DFT results

According to DFT (PBEsol), Sn_{Ge} (5-fold site) in LaCoGe3 [I4mm, no. 107] (sublattice concentration 1/15) has an average DOS within approximately ±0.4 eV of the Fermi level of 0.396 states/eV per atom.
According to hybrid DFT (HSE06), the Ba4CaAg(110) surface [P4/mmm, no. 123] (8.7 Å thick) has a calculated bandgap energy of 0.00 eV.
At the DFT (PBEsol) level, a (010) film of Pd8AgZn2 (about 10 Å thick (on the ordered crystal's own axes)) shows a length of lattice vector a of 4.036 angstrom, a b-axis length of 11.85 angstrom, an average nearest-neighbor distance of 2.579 angstrom and a vertical distance between the top and bottom atoms of 9.347 angstrom.
According to hybrid DFT (HSE06), the ScNbRuRh(110) surface [F-43m, no. 216] (6.7 Å thick) has a calculated bandgap energy of 0.00 eV.
At the HSE12 level, Y2IrNi [Amm2, no. 38] shows an average DOS within approximately ±0.2 eV of the Fermi level of 0.449 states/eV per atom and a mean Fermi speed of 5.055 10⁵ m/s.
According to hybrid DFT (HSE06), the TiNbAlN(11-20) surface [P-6m2, no. 187] (7.5 Å thick) (remark: doubtful: it includes the strain energy of another functional's geometry) has a surface formation energy of 2.35 J/m².
At the rVV10 level, W2Sn2Te5S3 [P1] shows a ⟨d_NN⟩ for S of 2.385 angstrom.
According to hybrid DFT (HSE06), Co4NiAg3 [Cmmm, no. 65] (remark: doubtful: the cells may be in different spin or electronic states, so their differences needn't come from the stated change) has an average DOS within approximately ±0.4 eV of the Fermi level of 0.277 states/eV per atom and a spin polarization P close to the Fermi level of -27.50 %.
At the hybrid DFT (HSE06) level, Y2Ge3 [Immm] shows a calculated bandgap energy of 0.00 eV.
At the DFT (r2SCAN) level, Ba2Ca2PBiO [I4mm, no. 107] shows a length of lattice vector a of 4.789 angstrom and a lattice parameter c of 17.53 angstrom.
At the r2SCAN+rVV10 level, PtNiCu2Al6 [Cm] shows an average DOS within approximately ±0.4 eV of the Fermi level of 0.208 states/eV per atom.
At the GW (G₀W₀@HSE06) level, CaAg2GeS4 [I222] shows a median ħω of optical transitions of 6.754 eV.
According to rev-vdW-DF2, a freestanding sheet of SnZnS2 [Cm, no. 8] (3-layer stack) (remark: doubtful) has an IP of 5.98 eV.
At the PET-OMat-S (machine-learned potential) level, Hf2ZrRu3Co3Al3 [Imm2, no. 44] shows a bulk elastic modulus of 183 GPa.
According to DFT (PBEsol), orthorhombic MnAl6 has an average DOS within approximately ±0.4 eV of the Fermi level of 0.345 states/eV per atom.
According to AM05, C_{N} (next to 6 Nb) in Ta3Nb2N5 [P-6m2, no. 187] (C doping level: 20%) has an average DOS within approximately ±0.4 eV of the Fermi level of 0.313 states/eV per atom.
According to r2SCAN-L, Co2PdCuO [P4/mmm] has a net magnetization of 0.56 μ_B/atom.
According to Stillinger-Weber (force field), the Cd3Zn2S5(100) surface [Imm2, no. 44] (7.9 Å thick) has a surface formation energy of 1.01 J/m².
At the DFT (LDA) level, Cr7Ge [P4/mmm, no. 123] (middle impurity pair) (remark: doubtful: it includes the strain energy of another functional's geometry) shows a binding energy E_b of the defect pair (negative for attraction) of 0.326 eV.
According to hybrid DFT (HSE06), the (010) surface of CdZnSSe [Pm] (14.1 Å film) has an IP of 6.37 eV.
According to DFT (r2SCAN), BaOsO3 [Pm-3m, no. 221] has a length of lattice vector a of 4.027 angstrom. As measured, it has a = 4.026 Å (polycrystal).
At the HISS+SOC level, the (10-10) surface of Ga2AlSb3 [P63mc] (11.2 Å film) shows a calculated bandgap energy of 1.13 eV.
At the DFT (PBEsol) level, a (0001)-oriented film of Cu2Sn3 (thickness ≈ 13 Å) shows an average DOS within approximately ±0.2 eV of the Fermi level of 0.514 states/eV per atom.
At the DFT (r2SCAN) level, the (110) surface of Ag2In2GeO6 [C2/m] (9.4 Å film) shows an IP of 5.00 eV.